tetragonal Hf2N2O (I4/mmm, no. 139) | WC | volume 17.1 Å³ per atom
hexagonal MoN2 (molybdenum dinitride) (P-6m2, no. 187) | PET-MAD-S 1.6 (machine-learned potential) | volume 9.3 Å³ per atom
Sc2Te3 (R-3c) | r2SCAN+D3(BJ) | volume 29.9 Å³ per atom; vs measured: Sc2Te3 (Fddd): volume = 29.41 Å³/atom (298 K, diffraction)
rhombohedral LaScCS (R3m, no. 160) | HSE06 | volume 19.1 Å³ per atom
tetragonal Au4TeSe5 (I4/m, no. 87) | PBEsol | volume 20.7 Å³ per atom
triclinic SbI3Br2Cl6 (P-1, no. 2), 6 GPa | LDA | volume 23.0 Å³ per atom
monoclinic InAgAs2 (P2/m, no. 10) | BEEF-vdW | volume 24.7 Å³ per atom
trigonal Mg3Zn3S4Te2 (P3m1, no. 156) | r2SCAN | volume 24.2 Å³ per atom
LiAlCl4 (I-4) | PBEsol | volume 27.2 Å³ per atom; vs measured: LiAlCl4 (P21/c): volume = 24.63 Å³/atom (diffraction)
cubic Pd3Zn (Pm-3m, no. 221), (001) plane strained biaxially by +0.75% | HSE12 | volume 14.6 Å³ per atom
Heusler Co2MnGa (Fm-3m, no. 225), [110] axis strained uniaxially by +1.6% | MACE-MPA-0 (machine-learned potential) | volume 11.9 Å³ per atom
hexagonal W2GaC (P63/mmc, no. 194), 1.5 GPa | MACE-MPA-0 (machine-learned potential) | volume 13.0 Å³ per atom
rhombohedral MgHg3S2Te2 (R3m, no. 160), (0001) plane strained biaxially by -2% | PBEsol+D3(BJ) | volume 27.9 Å³ per atom
trigonal CsKPbF6 (P3m1, no. 156), (0001) plane strained biaxially by -3% | PBEsol+D3 | volume 17.3 Å³ per atom
Mg3Zn5S7Se (P3m1) | r2SCAN | volume 21.1 Å³ per atom
trigonal CsPtO6I (P312, no. 149) | WC | volume 17.8 Å³ per atom
monoclinic Mg3ZnO4 (Pm, no. 6) | rigid-ion Morse (force field) | volume 12.0 Å³ per atom
Mo2NbSb (P42/mmc) | PET-MAD-S 1.6 (machine-learned potential) | volume 17.1 Å³ per atom
orthorhombic La2AlSi2 (Immm, no. 71) | r2SCAN | volume 23.6 Å³ per atom
Mo4C (I41/amd) | r2SCAN | volume 13.8 Å³ per atom
HfZrS2Se2 (Cm), +1% uniaxial strain along [010] | r2SCAN+D3(BJ) | volume 24.1 Å³ per atom
cubic Pb2CdTeO6 (Fm-3m, no. 225) | r2SCAN | volume 14.1 Å³ per atom
orthorhombic Ca2CuO3 (dicalcium cuprate) (Immm, no. 71) | HSE06 | volume 12.5 Å³ per atom; vs measured: volume = 12.56 Å³/atom (diffraction)
Sn3Ge4S3Se4 (R3m) | PBEsol | volume 22.5 Å³ per atom
triclinic Pt10GaSn (P-1, no. 2) | PET-OMat-S (machine-learned potential) | volume 15.9 Å³ per atom
monoclinic ZrVS4 (P2/m, no. 10) | r2SCAN+D3(BJ) | volume 20.0 Å³ per atom
Li2CaTiO4 (I-42m) | HSE06 | volume 11.2 Å³ per atom
MgAgSn (P63/mmc) | optB86b-vdW | volume 21.3 Å³ per atom
Sr2ZnO3 (Immm) | PBEsol | volume 14.7 Å³ per atom
RbK3N4F2 (Cm) | PET-MAD-S 1.6 (machine-learned potential) | volume 19.1 Å³ per atom
monoclinic Hf2TiS5Se (Cm, no. 8), [100] axis strained uniaxially by +3% | PET-OMAD-S+D3(BJ) (machine-learned potential) | volume 19.9 Å³ per atom
tetragonal CdY2Ag (P4/mmm, no. 123), (001) plane strained biaxially by +1.2% | PBEsol | volume 24.3 Å³ per atom